DFT results

Calculations on trigonal LuSc2LaO6 (#156) (on the lattice of LaY2LuO6) with PBEsol yield a static dielectric constant of 38.0.
With PBEsol, we obtain for rhombohedral ScLaSe2 (#160) a volume of 23.4 Å³ per atom.
Calculations on tetragonal ZnLi2Sc3 (#123) with HSE06 (remark: without LO-TO splitting) yield a highest zone-center phonon of 373 cm⁻¹.
With HSE06, we obtain for monoclinic CdAg2GeS3Se (#8) a computed smallest direct gap of 1.419 eV.
With r²SCAN, we obtain for C54 TiSi2 (Fddd) (+0.8% biaxial strain in the (100) plane) an electron-phonon coupling constant λ of 0.311 and an electrons' mean free path at 300 K of 11.33 nm.
With r²SCAN, we obtain for MgSc2N (R-3m) a density of states within about 0.2 eV of the Fermi level of 0.645 states/eV per atom, a mean Fermi velocity of 2.717 10⁵ m/s, a Drude plasma energy (mean over directions) of 3.056 eV, a Drude plasma energy (in the basal plane) of 3.433 eV, a Drude plasma energy (along c) of 2.109 eV and a resistivity times mean free path, ρλ (mean over directions) of 16.85 10⁻¹⁶ Ω m².
With DD-RSH-CAM, we obtain for monoclinic AlInTe3 (#11) (+2.4% shear strain between [010] and [001]) a computed smallest direct gap of 1.493 eV.
Calculations on orthorhombic tellurium dioxide (#43) (at 15 GPa) with PBEsol (remark: without LO-TO splitting) yield a highest zone-center phonon of 703 cm⁻¹. Measurements on TeO2 (P41212) find a highest zone-centre phonon of 786 cm⁻¹ (at 85 K, by Raman scattering, on a single crystal).
With LDA, we obtain for NiAs-type aluminum arsenide (-1.2% biaxial strain in the (0001) plane) a density of states within about 0.2 eV of the Fermi level of 0.221 states/eV per atom, a mean Fermi velocity of 6.234 10⁵ m/s, an energy relative to the unstrained cell of 2.158 meV/atom and a mean in-plane stress, positive in tension of -1.883 GPa.
Calculations on rhombohedral Ge5SSe3Te (#160) with PBEsol yield a bulk modulus of 49 GPa.
With r²SCAN, we obtain for monoclinic AlZnNi3Ca (#10) a density of states within about 0.2 eV of the Fermi level of 0.537 states/eV per atom.
With r²SCAN, we obtain for tetragonal Al4InN3As2 (#119) a formation energy of -0.76 eV per atom.
With PBEsol, we obtain for tetragonal BiLiOSe (#129) (-2.25% biaxial strain in the (001) plane) an energy relative to the unstrained cell of 8.768 meV/atom and a mean in-plane stress, positive in tension of -3.687 GPa.
Calculations on Be2Zn2TeS3 (Pm) with LDA (remark: doubtful: it includes the strain energy of another functional's geometry) yield an energy of mixing from BeZnTe2 and BeZnS2 in the Pmn21 structure of 45.41 meV/atom.
Calculations on RbK2H2F (I4/mmm) with PET-MAD-S 1.6 (machine-learned potential) yield a volume of 22.2 Å³ per atom.
Calculations on CaSn2Sb (P4/mmm) (-4.5% biaxial strain in the (001) plane, other dimensions held) with HSE06 (remark: doubtful) yield a mean Fermi velocity of 8.477 10⁵ m/s and an energy relative to the unstrained cell of 46.24 meV/atom.